Relaxed structures from a DFT study of Pd on Zr's site in ZrSiO4 (I41/amd)

They can include metastable forms and reference structures, such as a clean host or a free molecule. Learned potentials proposed many of the starting structures, and made any amorphous part.

A periodic cell (O168PdSi42Zr41, charge -2, atomic moments summing to 2 μB), relaxed in r2SCAN with forces of up to 0.11 eV/Å left:
252
Lattice="-13.2452 0 5.988 -6.6226 -13.2452 0 3.3113 3.3113 14.9701" pbc="T T T"
O -4.434 -8.291 0.386
Si -3.304 -4.964 0.748
O -6.613 -10.476 1.115
O -6.624 -12.872 1.211
O -9.927 -12.818 1.818
O -3.289 -6.171 1.834
O -3.312 -3.741 1.82
Si -6.62 -11.618 2.244
Si -6.62 -4.984 2.223
Zr -3.31 -1.654 2.25
O -1.222 -1.675 2.679
O -5.396 -1.638 2.678
O -5.355 -8.259 2.807
O -7.975 -8.281 2.914
O -12.032 -11.609 3.322
O -7.837 -11.59 3.329
O -7.835 -4.99 3.319
O -5.405 -4.981 3.32
Zr -9.936 -11.578 3.743
Zr -9.931 -4.98 3.742
Zr -3.316 -4.972 3.739
Si -6.62 -1.651 3.742
Si -6.636 -8.276 3.77
O -10.007 -9.521 4.207
O -10.007 -7.037 4.207
O -3.279 -7.044 4.195
O -9.929 -2.878 4.167
O -3.313 -2.876 4.172
O -3.305 -0.434 4.171
O -13.221 -9.501 4.813
O -13.219 -7.055 4.813
O -6.62 -2.874 4.81
O -6.623 -0.437 4.822
O 0 -0.441 4.816
O -6.597 -9.5 4.865
O -6.606 -7.06 4.872
Zr -13.243 -11.587 5.239
Zr -6.622 -11.578 5.243
Si -9.952 -8.279 5.243
Zr -13.24 -4.968 5.238
Zr -6.624 -4.979 5.232
Si -9.931 -1.661 5.24
Si -3.309 -1.654 5.24
O -17.76 -11.605 5.653
O -15.329 -11.587 5.671
O -11.159 -11.608 5.674
O -8.713 -11.585 5.67
O -8.713 -4.965 5.668
O -4.531 -4.959 5.668
O -2.086 -4.955 5.671
O -11.156 -4.945 5.676
O -15.278 -8.275 6.277
O -11.153 -8.279 6.343
O -8.722 -8.28 6.311
O -4.518 -8.277 6.327
O -11.148 -1.666 6.314
O -8.712 -1.658 6.313
O -4.529 -1.654 6.313
O -2.089 -1.657 6.313
Si -16.554 -11.591 6.739
Si -9.934 -11.59 6.737
Zr -13.246 -8.278 6.747
Zr -6.623 -8.277 6.742
Si -9.933 -4.963 6.739
Si -3.31 -4.961 6.737
Zr -13.244 -1.66 6.731
Zr -6.623 -1.658 6.731
O -13.237 -10.375 7.164
O -6.624 -10.372 7.179
O -13.236 -6.187 7.167
O -6.629 -6.184 7.176
O -13.245 -3.75 7.164
O -6.628 -3.744 7.159
O -6.626 0.431 7.168
O 0.002 0.434 7.166
O -16.541 -10.386 7.826
O -9.934 -10.373 7.813
O -9.932 -6.182 7.813
O -3.309 -6.185 7.804
O -9.925 -3.747 7.817
O -3.311 -3.741 7.808
O -9.934 0.428 7.806
O -3.306 0.435 7.806
Si -13.245 -11.592 8.236
Zr -16.6 -8.276 8.229
Zr -9.94 -8.278 8.232
Zr -3.311 -8.279 8.235
Si -13.242 -4.967 8.236
Si -6.627 -4.96 8.235
Zr -9.935 -1.655 8.235
Zr -3.31 -1.652 8.238
Si 0.001 1.651 8.24
O -14.469 -8.282 8.658
O -12.025 -8.28 8.679
O -7.849 -8.278 8.663
O -5.404 -8.28 8.666
O -12.018 -1.674 8.668
O -7.843 -1.662 8.656
O -5.405 -1.655 8.658
O -1.214 -1.654 8.657
O -18.648 -11.601 9.316
O -14.461 -11.593 9.311
O -12.024 -11.59 9.307
O -14.458 -4.961 9.312
O -12.022 -4.967 9.308
O -7.843 -4.958 9.312
O -5.402 -4.957 9.295
O -1.219 1.648 9.311
O 1.222 1.656 9.31
Zr -16.557 -11.582 9.732
Si -13.259 -8.281 9.733
Si -6.628 -8.279 9.733
Zr -9.929 -4.965 9.738
Zr -3.307 -4.965 9.727
Si -13.244 -1.661 9.732
Si -6.625 -1.654 9.731
Si 0.006 -1.653 9.73
Zr -3.311 1.655 9.731
O -3.312 -7.069 10.143
O -3.311 -0.429 10.13
O -16.534 -9.509 10.18
O -9.93 -9.498 10.159
O -9.931 -7.057 10.159
O -9.928 -2.875 10.161
O -3.307 -2.862 10.159
O -9.927 -0.435 10.155
O -13.251 -9.5 10.81
O -6.632 -9.502 10.801
O -13.252 -7.061 10.808
O -6.629 -7.057 10.802
O -13.241 -2.877 10.809
O -6.622 -2.873 10.803
O -6.639 -0.43 10.794
O 0.022 -0.428 10.793
Si -16.549 -8.277 11.233
Si -9.931 -8.278 11.23
Si -3.31 -8.282 11.226
Zr -13.244 -4.967 11.226
Zr -6.608 -4.964 11.237
Si -9.927 -1.652 11.23
Si -3.309 -1.633 11.229
Zr -6.624 1.651 11.23
Zr 0.002 1.654 11.235
O -11.152 -4.969 11.65
O -4.526 -4.983 11.598
O -2.086 -4.991 11.602
O -17.775 -11.598 11.66
O -15.334 -11.594 11.658
O -8.714 -4.967 11.66
O -4.53 1.652 11.653
O -2.093 1.651 11.652
O 2.096 1.667 11.653
O -15.33 -8.279 12.312
O -11.154 -8.279 12.297
O -8.713 -8.275 12.302
O -4.542 -8.302 12.279
O -8.71 -1.656 12.303
O -11.15 -1.649 12.298
O -4.552 -1.576 12.263
O -2.065 -1.574 12.262
Zr -13.242 -8.28 12.728
Zr -6.616 -8.271 12.73
Si -9.936 -4.969 12.729
Si -3.309 -4.943 12.695
Zr -13.24 -1.653 12.722
Zr -6.607 -1.658 12.729
Zr -0.008 -1.656 12.727
Si -3.311 1.647 12.731
Si -9.932 1.651 12.728
O -6.629 -10.369 13.149
O -13.236 -6.186 13.147
O -13.233 -3.746 13.147
O -6.634 0.443 13.147
O 0.016 0.443 13.146
O -13.244 -10.368 13.153
O -6.608 -6.182 13.15
O -6.597 -3.752 13.151
O -3.305 -3.6 13.544
O -3.326 -6.219 13.672
O -16.554 -10.374 13.799
O -9.934 -10.363 13.787
O -9.951 -6.193 13.794
O -9.952 -3.743 13.792
O -9.933 0.434 13.802
O -3.31 0.443 13.813
Zr -9.932 -8.28 14.225
Zr -3.311 -8.239 14.228
Si -13.234 -4.965 14.22
Si -6.607 -4.968 14.247
Zr -9.928 -1.661 14.223
Zr -3.308 -1.697 14.232
Si -6.624 1.656 14.224
Si 0.003 1.658 14.223
O -14.461 -8.279 14.649
O -12.026 -8.281 14.645
O -5.416 -8.296 14.637
O -12.024 -1.655 14.641
O -5.42 -1.632 14.634
O -1.195 -1.632 14.631
O -7.847 -8.275 14.651
O -7.85 -1.656 14.652
O -7.89 -4.963 15.249
O -14.462 -4.964 15.276
O -12.022 -4.967 15.297
O -7.844 1.657 15.295
O -5.407 1.662 15.296
O -1.216 1.662 15.295
O 1.221 1.651 15.296
O -5.462 -4.979 15.374
Si -13.242 -8.28 15.721
Si -6.623 -8.281 15.722
Pd -3.234 -5.075 15.696
Zr -9.923 -4.967 15.731
Si -6.624 -1.652 15.72
Zr -3.31 1.645 15.715
Zr -9.931 1.654 15.722
O -16.553 -9.502 16.137
O -9.938 -9.499 16.14
O -9.941 -7.064 16.146
O -9.94 -2.868 16.143
O -3.3 -2.815 16.064
O -9.937 -0.432 16.147
O -3.312 -0.388 16.191
O -13.241 -9.5 16.79
O -13.239 -7.059 16.788
O -6.643 -7.079 16.81
O -13.244 -2.873 16.787
O -6.643 -2.855 16.806
O -6.619 -0.425 16.788
Si -9.937 -8.284 17.217
Zr -13.246 -4.966 17.215
Zr -6.576 -4.965 17.211
Si -9.936 -1.652 17.219
Zr -6.617 1.655 17.221
O -8.714 -4.967 17.625
O -8.712 1.66 17.642
O -4.533 1.673 17.647
O -11.151 -4.966 17.654
O -15.326 -8.295 18.27
O -11.156 -8.281 18.291
O -11.155 -1.657 18.29
O -8.718 -1.639 18.291
Zr -13.249 -8.276 18.716
Si -9.917 -4.966 18.712
Si -9.931 1.667 18.717
O -13.239 -6.186 19.132
O -13.249 -3.751 19.132
O -6.618 2.872 19.14
O -9.935 0.438 19.78
O -9.93 2.881 19.791
Si -13.223 -4.969 20.217
O -12.011 -1.657 20.641

A periodic cell (O64PdSi16Zr15, charge -1, atomic moments summing to 1 μB), relaxed in r2SCAN with forces of up to 0.13 eV/Å left:
96
Lattice="6.6226 -6.6226 5.988 6.6226 6.6226 5.988 -6.6226 -6.6226 5.988" pbc="T T T"
O -1.222 -1.662 2.674
O 1.226 -1.667 2.684
Si -0.001 -1.668 3.742
Zr 3.324 1.647 3.744
O 3.374 -2.886 4.184
O 3.39 -0.454 4.185
O -0.006 -2.894 4.801
O -0.001 -0.447 4.811
Zr 0 -4.991 5.235
Si 3.402 -1.672 5.275
O -4.529 -4.97 5.66
O -2.092 -4.977 5.663
O 2.093 -4.968 5.662
O 4.53 -4.987 5.659
O 2.09 1.636 5.663
O 4.526 1.652 5.658
O 2.134 -1.667 6.297
O 4.579 -1.681 6.422
Si -3.315 -4.974 6.737
Si 3.315 -4.976 6.736
Zr 0.007 -1.665 6.733
Pd 6.683 -1.729 6.734
Si 3.313 1.641 6.735
Zr 6.623 4.948 6.743
O 6.644 0.379 7.048
O 6.642 -3.752 7.07
O 0 -3.746 7.127
O 0.001 -6.184 7.183
O 6.622 -6.171 7.167
O 6.615 2.82 7.177
O -3.315 -6.197 7.811
O 3.311 -6.199 7.809
O -3.318 -3.76 7.813
O 3.317 -3.765 7.814
O 3.299 0.431 7.815
O 3.323 2.863 7.808
Zr -3.3 -8.292 8.235
Zr 3.299 -8.29 8.235
Si -0.001 -4.943 8.227
Si 6.628 -4.929 8.216
Si 6.627 1.553 8.2
Zr 3.335 -1.67 8.262
O -1.223 -8.309 8.595
O 1.223 -8.318 8.61
O 1.205 -1.668 8.642
O -1.227 -1.665 8.654
O 7.853 -1.643 8.778
O 5.26 -1.658 8.914
O -1.238 -4.88 9.271
O 1.234 -4.888 9.272
O 5.407 -4.927 9.292
O 7.845 -4.942 9.296
O 5.408 1.559 9.287
O 7.843 1.585 9.289
Si -0.006 -8.259 9.683
Zr 3.3 -4.966 9.733
Si -0.005 -1.661 9.728
Zr 3.308 1.633 9.73
Zr 9.937 1.643 9.729
Si 6.592 -1.66 9.777
O 3.277 -9.511 10.165
O 3.254 -7.074 10.168
O 3.229 -2.898 10.185
O 9.947 -2.887 10.169
O 3.214 -0.431 10.188
O 9.961 -0.441 10.172
O -0.005 -6.923 10.541
O -0.024 -9.517 10.687
O -0.002 -2.867 10.819
O 6.647 -2.891 10.849
O 0.001 -0.441 10.805
O 6.643 -0.444 10.866
Zr 0.001 -11.572 11.202
Si 3.262 -8.295 11.245
Zr 0.002 -4.998 11.193
Zr 6.621 -4.967 11.226
Si 3.278 -1.666 11.235
Si 9.945 -1.665 11.235
O 2.097 -4.977 11.647
O 4.533 -4.982 11.651
O 4.503 -8.286 12.295
O 2.079 -1.67 12.332
O 4.518 -1.663 12.279
O 8.728 -1.665 12.302
O 11.162 -1.667 12.309
O 2.083 -8.313 12.391
Si 3.31 -4.981 12.723
Zr 6.623 -1.668 12.722
O 6.626 -6.206 13.14
O 6.619 -3.772 13.146
O 3.316 -6.196 13.799
O 3.305 -3.761 13.798
Zr 3.281 -8.289 14.247
Si 6.621 -4.989 14.213
O 5.398 -5.005 15.278
O 7.843 -4.987 15.28

A periodic cell (O64PdSi16Zr15, charge -2, atomic moments summing to 2 μB), relaxed in r2SCAN:
96
Lattice="6.6226 -6.6226 5.988 6.6226 6.6226 5.988 -6.6226 -6.6226 5.988" pbc="T T T"
O -1.242 -1.646 2.667
O 1.216 -1.649 2.667
Si -0.013 -1.647 3.723
Zr 3.305 1.67 3.729
O 3.298 -2.866 4.147
O 3.297 -0.428 4.147
O -0.013 -2.872 4.786
O -0.01 -0.421 4.785
Zr -0.014 -4.956 5.23
Si 3.296 -1.647 5.231
O -4.534 -4.964 5.642
O 4.506 -4.968 5.64
O 4.506 1.674 5.641
O -2.102 -4.956 5.658
O 2.074 -4.951 5.66
O 2.074 1.659 5.659
O 2.035 -1.648 6.264
O 4.449 -1.646 6.34
Si -3.328 -4.957 6.722
Si 3.301 -4.956 6.722
Zr -0.015 -1.646 6.721
Si 3.301 1.663 6.722
Zr 6.61 4.976 6.712
Pd 6.584 -1.646 7.032
O 6.601 -3.81 7.106
O -0.016 -3.736 7.134
O 6.605 0.517 7.106
O -0.013 -6.167 7.166
O 6.611 -6.225 7.187
O 6.61 2.931 7.185
O -3.331 -6.179 7.789
O 3.302 -6.179 7.79
O -3.319 -3.747 7.8
O 3.299 -3.745 7.8
O 3.297 0.452 7.799
O 3.302 2.885 7.79
Zr -3.317 -8.27 8.22
Zr 3.291 -8.27 8.221
Si 6.608 -4.971 8.216
Si -0.013 -4.94 8.226
Zr 3.313 -1.646 8.198
Si 6.609 1.678 8.216
O -1.236 -8.268 8.618
O 1.21 -8.27 8.617
O -1.234 -1.645 8.639
O 1.205 -1.647 8.64
O 5.306 -1.647 8.835
O 7.915 -1.648 8.832
O 5.392 -4.956 9.303
O -1.25 -4.905 9.267
O 1.225 -4.902 9.265
O 7.827 -4.95 9.3
O 5.391 1.66 9.301
O 7.827 1.659 9.3
Si -0.012 -8.269 9.724
Zr 3.291 -4.955 9.718
Si -0.015 -1.646 9.72
Zr 3.292 1.661 9.717
Zr 9.927 1.659 9.716
Si 6.613 -1.647 9.78
O 3.3 -9.488 10.135
O 3.297 -7.05 10.134
O 3.267 -2.877 10.156
O 9.952 -2.877 10.157
O 3.266 -0.417 10.157
O 9.951 -0.416 10.158
O -0.013 -9.598 10.6
O -0.011 -6.941 10.601
O -0.014 -2.869 10.79
O 6.609 -2.874 10.846
O -0.013 -0.424 10.792
O 6.611 -0.42 10.846
Zr -0.014 -11.52 11.22
Si 3.298 -8.269 11.22
Zr -0.013 -5.017 11.221
Zr 6.609 -4.961 11.22
Si 3.29 -1.647 11.21
Si 9.929 -1.647 11.209
O 4.522 -4.963 11.648
O 2.089 -4.949 11.63
O 4.563 -8.266 12.248
O 2.146 -8.272 12.329
O 2.083 -1.647 12.295
O 4.515 -1.646 12.276
O 8.704 -1.647 12.277
O 11.136 -1.647 12.295
Si 3.295 -4.96 12.71
Zr 6.61 -1.647 12.742
O 6.61 -6.18 13.121
O 6.609 -3.748 13.155
O 3.299 -6.17 13.788
O 3.294 -3.737 13.777
Zr 3.276 -8.269 14.181
Si 6.61 -4.976 14.215
O 5.372 -5.012 15.255
O 7.848 -5.012 15.255

A periodic cell (O64PdSi16Zr15, charge +2), relaxed in HSE06:
96
Lattice="6.6226 -6.6226 5.988 6.6226 6.6226 5.988 -6.6226 -6.6226 5.988" pbc="T T T"
O -1.205 -1.673 2.664
O 1.225 -1.653 2.682
Si -0.002 -1.661 3.743
Zr 3.305 1.636 3.757
O 3.388 -2.86 4.159
O 3.36 -0.441 4.178
O -0.025 -0.463 4.84
O -0.019 -2.854 4.852
Si 3.426 -1.658 5.247
Zr -0.008 -4.956 5.254
O 4.522 -4.965 5.644
O -4.54 -4.937 5.67
O -2.106 -4.935 5.676
O 2.09 -4.911 5.654
O 2.11 1.639 5.668
O 4.549 1.631 5.655
O 2.175 -1.668 6.315
O 4.623 -1.626 6.361
Si 3.313 -4.943 6.724
Zr 0.114 -1.666 6.702
Si 3.334 1.64 6.74
Si -3.326 -4.936 6.752
Zr 6.656 4.994 6.766
O 0.04 -6.17 7.148
O 6.627 2.808 7.148
O 6.621 -6.106 7.173
O -0.032 -3.729 7.175
O 6.604 -3.641 7.176
Pd 6.509 -1.642 7.188
O 6.536 0.364 7.161
O -3.315 -6.164 7.828
O 3.311 -6.164 7.787
O -3.349 -3.725 7.85
O 3.334 -3.726 7.811
O 3.332 0.422 7.819
O 3.349 2.86 7.81
Zr -3.291 -8.269 8.244
Zr 3.336 -8.276 8.175
Si 0.012 -4.966 8.235
Si 6.622 -4.894 8.254
Zr 3.287 -1.645 8.256
Si 6.598 1.61 8.252
O 1.241 -8.405 8.549
O -1.152 -1.655 8.623
O 1.247 -1.665 8.645
O 7.859 -1.65 8.618
O -1.179 -8.151 8.674
O 5.438 -1.696 8.762
O -1.18 -5.035 9.345
O 1.226 -4.916 9.31
O 5.413 -4.92 9.336
O 7.835 -4.941 9.334
O 5.394 1.643 9.338
O 7.82 1.633 9.317
Si 0.06 -8.476 9.639
Zr 3.324 -4.931 9.712
Si 0.045 -1.656 9.738
Zr 3.286 1.657 9.738
Zr 9.932 1.674 9.732
Si 6.712 -1.666 9.821
O 3.15 -9.474 10.126
O 3.267 -7.027 10.054
O 3.332 -2.851 10.161
O 9.992 -2.87 10.182
O 3.335 -0.439 10.161
O 9.957 -0.445 10.174
O -0.101 -9.703 10.584
O 0.529 -7.214 10.728
O 0.018 -2.875 10.811
O 6.704 -2.88 10.847
O 0.031 -0.469 10.829
O 6.68 -0.436 10.827
Si 3.058 -8.209 11.097
Zr -0.018 -11.609 11.199
Zr 0.017 -4.895 11.22
Zr 6.618 -4.988 11.25
Si 9.979 -1.653 11.256
Si 3.332 -1.644 11.25
O 1.362 -7.894 11.683
O 2.085 -4.972 11.654
O 4.515 -5.002 11.656
O 2.112 -1.652 12.323
O 4.553 -1.651 12.32
O 8.75 -1.651 12.294
O 11.197 -1.65 12.316
O 4.013 -8.265 12.358
Si 3.302 -4.984 12.739
Zr 6.645 -1.657 12.74
O 6.632 -6.234 13.117
O 6.579 -3.788 13.162
O 3.232 -6.203 13.82
O 3.325 -3.756 13.811
Si 6.608 -5.027 14.216
Zr 3.453 -8.268 14.358
O 5.376 -5.12 15.26
O 7.841 -5.061 15.268

A periodic cell (O64PdSi16Zr15, charge +1, net moment 1 μB), relaxed in HSE06 with forces of up to 0.23 eV/Å left:
96
Lattice="6.6226 -6.6226 5.988 6.6226 6.6226 5.988 -6.6226 -6.6226 5.988" pbc="T T T"
O -1.211 -1.659 2.66
O 1.211 -1.659 2.661
Si 0 -1.66 3.74
Zr 3.31 1.648 3.75
O 3.357 -2.871 4.167
O 3.358 -0.447 4.167
O 0 -2.87 4.821
O 0 -0.449 4.822
Zr 0 -4.95 5.258
Si 3.404 -1.659 5.253
O -4.533 -4.973 5.664
O -2.098 -4.966 5.667
O 2.098 -4.965 5.667
O 4.534 -4.974 5.664
O 2.099 1.646 5.667
O 4.534 1.656 5.664
O 2.147 -1.659 6.311
O 4.599 -1.659 6.364
Si -3.317 -4.97 6.741
Si 3.318 -4.97 6.742
Zr 0 -1.659 6.714
Si 3.318 1.651 6.742
Zr 6.622 4.965 6.748
O 0.001 -6.174 7.171
O 6.623 -6.112 7.157
O -0.001 -3.74 7.158
O 6.622 -3.663 7.172
Pd 6.621 -1.66 7.21
O 6.622 0.344 7.169
O 6.623 2.795 7.157
O -3.318 -6.186 7.82
O 3.318 -6.186 7.82
O -3.311 -3.754 7.818
O 3.313 -3.754 7.818
O 3.314 0.435 7.818
O 3.318 2.867 7.82
Zr -3.316 -8.282 8.23
Zr 3.315 -8.282 8.23
Si 0.002 -4.955 8.238
Zr 3.257 -1.659 8.219
Si 6.623 -4.91 8.253
Si 6.623 1.592 8.252
O -1.215 -8.282 8.606
O 1.215 -8.282 8.608
O -1.205 -1.659 8.646
O 1.205 -1.659 8.646
O 5.412 -1.659 8.722
O 7.834 -1.66 8.721
O -1.213 -4.944 9.316
O 1.215 -4.94 9.316
O 5.409 -4.939 9.326
O 7.837 -4.939 9.325
O 5.41 1.62 9.325
O 7.836 1.62 9.325
Si -0.001 -8.287 9.667
Zr 3.312 -4.974 9.736
Si 0 -1.658 9.736
Zr 3.312 1.656 9.737
Zr 9.933 1.656 9.738
Si 6.623 -1.66 9.842
O 3.312 -2.87 10.143
O 9.934 -2.871 10.143
O 3.313 -0.449 10.143
O 9.933 -0.449 10.143
O 3.267 -9.494 10.155
O 3.266 -7.07 10.155
O -0.004 -9.556 10.637
O -0.005 -7.008 10.632
O 0 -2.87 10.82
O 0 -0.447 10.82
O 6.623 -2.886 10.85
O 6.623 -0.433 10.85
Zr 0 -11.602 11.224
Si 3.22 -8.282 11.241
Zr 0 -4.955 11.226
Zr 6.623 -4.992 11.246
Si 3.303 -1.659 11.227
Si 9.943 -1.659 11.227
O 2.089 -4.969 11.652
O 4.524 -4.976 11.655
O 4.475 -8.282 12.301
O 2.082 -1.659 12.301
O 4.523 -1.659 12.295
O 8.723 -1.66 12.295
O 11.163 -1.659 12.301
O 2.023 -8.282 12.35
Si 3.306 -4.972 12.73
Zr 6.624 -1.659 12.744
O 6.622 -6.202 13.145
O 6.624 -3.768 13.159
O 3.31 -6.187 13.806
O 3.305 -3.756 13.808
Zr 3.366 -8.282 14.208
Si 6.624 -4.986 14.226
O 5.408 -5 15.303
O 7.839 -5.003 15.303

A periodic cell (O64PdSi16Zr15), relaxed in HSE06 with forces of up to 0.20 eV/Å left:
96
Lattice="6.6226 -6.6226 5.988 6.6226 6.6226 5.988 -6.6226 -6.6226 5.988" pbc="T T T"
O -1.218 -1.659 2.655
O 1.218 -1.659 2.656
Si -0.001 -1.66 3.724
Zr 3.321 1.649 3.746
O 3.354 -2.871 4.172
O 3.354 -0.447 4.171
O 0 -2.868 4.81
O 0 -0.45 4.81
Zr -0.001 -4.95 5.258
Si 3.403 -1.659 5.257
O -4.527 -4.973 5.656
O -2.097 -4.964 5.67
O 2.098 -4.964 5.669
O 4.527 -4.972 5.655
O 2.097 1.645 5.669
O 4.528 1.653 5.655
O 2.141 -1.659 6.308
O 4.589 -1.659 6.375
Si -3.32 -4.969 6.74
Si 3.32 -4.968 6.739
Zr -0.001 -1.659 6.707
Si 3.32 1.649 6.739
Zr 6.624 4.963 6.723
O 0.001 -3.733 7.139
O 0.001 -6.164 7.171
O 6.623 -6.112 7.162
O 6.624 -3.654 7.196
Pd 6.625 -1.659 7.205
O 6.623 0.336 7.196
O 6.622 2.794 7.162
O -3.319 -6.184 7.82
O 3.319 -6.183 7.819
O 3.326 -3.751 7.814
O -3.326 -3.75 7.814
O 3.326 0.432 7.814
O 3.32 2.864 7.819
Zr -3.296 -8.283 8.236
Zr 3.296 -8.283 8.242
Si 0 -4.94 8.234
Zr 3.255 -1.659 8.215
Si 6.623 -4.92 8.255
Si 6.623 1.601 8.255
O -1.214 -8.282 8.631
O 1.214 -8.282 8.63
O -1.205 -1.66 8.642
O 1.206 -1.66 8.641
O 5.424 -1.66 8.721
O 7.822 -1.66 8.722
O -1.229 -4.9 9.287
O 1.23 -4.9 9.286
O 5.408 -4.938 9.331
O 7.838 -4.939 9.332
O 5.407 1.619 9.331
O 7.838 1.62 9.332
Si 0 -8.282 9.744
Zr 3.303 -4.973 9.738
Si 0 -1.659 9.743
Zr 3.302 1.655 9.737
Zr 9.944 1.655 9.733
Si 6.622 -1.659 9.859
O 3.328 -2.868 10.142
O 9.918 -2.868 10.142
O 3.328 -0.451 10.142
O 9.918 -0.451 10.142
O 3.269 -9.496 10.16
O 3.268 -7.068 10.16
O 0 -9.603 10.635
O 0 -6.96 10.632
O -0.001 -2.873 10.818
O -0.001 -0.446 10.818
O 6.623 -2.888 10.862
O 6.623 -0.431 10.862
Zr 0.001 -11.526 11.195
Si 3.219 -8.282 11.243
Zr 0.001 -5.037 11.196
Zr 6.621 -4.992 11.249
Si 3.312 -1.659 11.229
Si 9.933 -1.659 11.229
O 2.095 -4.969 11.644
O 4.526 -4.978 11.658
O 4.48 -8.282 12.295
O 2.094 -1.659 12.301
O 4.53 -1.659 12.303
O 8.716 -1.659 12.304
O 11.15 -1.659 12.302
O 2.033 -8.282 12.362
Si 3.303 -4.973 12.728
Zr 6.621 -1.66 12.8
O 6.623 -6.209 13.128
O 6.624 -3.777 13.159
O 3.296 -6.192 13.801
O 3.303 -3.758 13.807
Zr 3.369 -8.282 14.202
Si 6.623 -5.001 14.221
O 5.394 -5.041 15.275
O 7.852 -5.041 15.274

A periodic cell (O64PdSi16Zr15, charge -1, net moment 1 μB), relaxed in HSE06 with forces of up to 0.13 eV/Å left:
96
Lattice="6.6226 -6.6226 5.988 6.6226 6.6226 5.988 -6.6226 -6.6226 5.988" pbc="T T T"
O -1.208 -1.657 2.646
O 1.222 -1.657 2.648
Si 0.007 -1.658 3.722
Zr 3.323 1.658 3.736
O 3.33 -2.87 4.155
O 3.331 -0.445 4.155
O 0.009 -2.878 4.791
O 0.009 -0.437 4.791
Zr 0.004 -4.964 5.24
Si 3.351 -1.657 5.246
O -4.521 -4.957 5.649
O 4.526 -4.962 5.646
O 4.527 1.647 5.646
O -2.091 -4.966 5.658
O 2.099 -4.963 5.657
O 2.098 1.647 5.657
O 2.094 -1.657 6.29
O 4.512 -1.657 6.366
Si -3.312 -4.965 6.729
Si 3.319 -4.964 6.729
Zr 0.008 -1.657 6.718
Si 3.32 1.649 6.728
Zr 6.628 4.965 6.722
O 0.006 -3.743 7.13
O 6.614 -3.663 7.145
Pd 6.601 -1.657 7.116
O 6.614 0.348 7.145
O 0.004 -6.168 7.167
O 6.627 -6.118 7.158
O 6.627 2.803 7.158
O -3.316 -6.183 7.805
O 3.323 -6.182 7.805
O -3.302 -3.756 7.81
O 3.314 -3.754 7.81
O 3.314 0.44 7.809
O 3.323 2.866 7.803
Zr -3.294 -8.281 8.226
Zr 3.307 -8.281 8.228
Si 0.004 -4.943 8.227
Si 6.624 -4.899 8.227
Zr 3.297 -1.657 8.215
Si 6.624 1.584 8.228
O -1.212 -8.281 8.614
O 1.225 -8.281 8.615
O -1.206 -1.658 8.643
O 1.212 -1.658 8.643
O 5.346 -1.657 8.823
O 7.878 -1.657 8.782
O -1.224 -4.906 9.281
O 1.233 -4.906 9.281
O 5.412 -4.921 9.31
O 7.841 -4.918 9.306
O 5.411 1.605 9.31
O 7.841 1.603 9.306
Si 0.007 -8.28 9.723
Zr 3.307 -4.967 9.727
Si 0.002 -1.657 9.736
Zr 3.307 1.652 9.725
Zr 9.946 1.65 9.721
Si 6.626 -1.657 9.82
O 3.312 -9.494 10.141
O 3.312 -7.067 10.14
O 3.286 -2.879 10.155
O 9.953 -2.877 10.15
O 3.286 -0.436 10.155
O 9.953 -0.438 10.15
O 0.005 -9.6 10.613
O 0.005 -6.959 10.61
O 0.004 -2.873 10.816
O 0.004 -0.442 10.816
O 6.635 -2.881 10.868
O 6.635 -0.435 10.869
Zr 0.003 -11.519 11.197
Si 3.298 -8.28 11.232
Zr 0.004 -5.041 11.199
Zr 6.627 -4.973 11.232
Si 3.303 -1.657 11.221
Si 9.947 -1.658 11.219
O 2.101 -4.981 11.637
O 4.532 -4.972 11.646
O 4.558 -8.28 12.273
O 2.095 -1.657 12.306
O 4.525 -1.657 12.29
O 8.731 -1.657 12.295
O 11.158 -1.657 12.302
O 2.142 -8.28 12.352
Si 3.311 -4.973 12.717
Zr 6.629 -1.658 12.763
O 6.628 -6.196 13.12
O 6.627 -3.77 13.155
O 3.321 -6.182 13.797
O 3.307 -3.754 13.792
Zr 3.328 -8.28 14.189
Si 6.627 -4.994 14.216
O 5.398 -5.03 15.269
O 7.856 -5.029 15.269
